DFT results

Calculations on BeMgCd4Se5Te (Cm, #8) with r2SCAN+D3(BJ) yield a formation energy of -0.77 eV per atom.
With r2SCAN meta-GGA, we obtain for RhPdSc2 (P4/mmm, #123) a volume of 17.2 Å³ per atom.
Calculations on SnAu (Fm-3m, #225) with LDA (VWN) (remark: doubtful) yield a density of states within about 0.4 eV of the Fermi level of 0.515 states/eV per atom.
With r2SCAN meta-GGA, we obtain for HfAuAl (Amm2) (remark: doubtful: two programs disagree under PBEsol) a lattice constant a of 3.192 Å.
With HSE06 hybrid DFT, we obtain for zinc diphosphide (ZnP2) (P63/mmc, #194) (remark: without LO-TO splitting) a highest zone-center phonon of 413 cm⁻¹.
With DFT (PBEsol), we obtain for LiNi2 (P-3m1, #164) a volume of 10.8 Å³ per atom.
Calculations on HfMgN2 (Pnma, #62) with DFT (PBEsol) yield a volume of 12.8 Å³ per atom.
With DFT (PBEsol), we obtain for AlGa3InP5 (R3m, #160) (remark: without LO-TO splitting) a highest zone-center phonon of 444 cm⁻¹.
Calculations on MgHgCdS3 (Imm2) (on the lattice of MgHgZnS3) with HISS+SOC yield a computed smallest direct gap of 2.645 eV.
Calculations on Al2ZnSc3 (P4/mmm, #123) ((110) plane strained biaxially by +1.5%) with HSEsol (remark: without LO-TO splitting) yield a highest zone-center phonon of 284 cm⁻¹.
Calculations on GaIn5P5As (P3m1, #156) with r2SCAN meta-GGA (remark: without LO-TO splitting) yield a highest zone-center phonon of 361 cm⁻¹.
With DFT (PBEsol), we obtain for LiCaP (P63/mmc) a hole mass (harmonic mean over directions) of 0.252 m_e, a shear modulus (Hill average) of 44.44 GPa, a Young's modulus (Hill average) of 104.3 GPa, an elastic constant C11 of 126.7 GPa and an elastic constant C12 of 27.80 GPa.
In the lab, NbV (alloy, Im-3m) shows a bulk modulus of 153.8 GPa (from elastic constants measured by in-situ neutron diffraction). Calculations on NbV (Fd-3m, #227) with r2SCAN meta-GGA yield a bulk modulus of 179 GPa.
Calculations on Zn4FeMn (P4/mmm, #123) with DFT (PBEsol) yield a volume of 12.8 Å³ per atom.
With DFT (PBEsol), we obtain for SrTe2 (I4/mcm, #140) (remark: without LO-TO splitting) a highest zone-center phonon of 169 cm⁻¹.
Calculations on Cu2AgAu3 (P4/mmm, #123) with SG4 yield a volume of 15.0 Å³ per atom.
With r2SCAN meta-GGA, we obtain for Ti3Zn2Ga (P4/mmm) (-0.75% biaxial strain in the (001) plane) (remark: without LO-TO splitting) a highest zone-center phonon of 263 cm⁻¹.
With MGGAC, we obtain for CuIr2Nb (P4/mmm, #123) a density of states within about 0.2 eV of the Fermi level of 0.235 states/eV per atom and a mean Fermi velocity of 5.660 10⁵ m/s.
With HSE06 hybrid DFT, we obtain for Ru2LaB2 (I4/mmm, #139) (remark: doubtful: the cell is unstable against strain in DFT) an elastic constant C44 of 16.62 GPa and a Poisson's ratio (Hill average) of 0.319.
Calculations on AlCo2Sc (Fm-3m, #225) with DFT (PBEsol) (remark: without LO-TO splitting) yield a highest zone-center phonon of 332 cm⁻¹.
Calculations on AlCo2Zr (I4/mmm, #139) with PBEsol+DMFT yield a largest lasting moment of a d shell in the paramagnet of 0.407 μB, a largest instantaneous moment of a d shell of 1.443 μB and a mass enhancement of the quasiparticles of 1.785.
With DFT-LDA, we obtain for PtLa2Se (R-3m, #166) a density of states within about 0.2 eV of the Fermi level of 0.634 states/eV per atom.
With r2SCAN0, we obtain for ZrInCuSe3 (P21/m, #11) a computed smallest direct gap of 1.631 eV.
Calculations on Sn2TiS6 (P-31m, #162) with rVV10 yield a lowest optical phonon at the zone centre (negative if imaginary) of -90.65 cm⁻¹.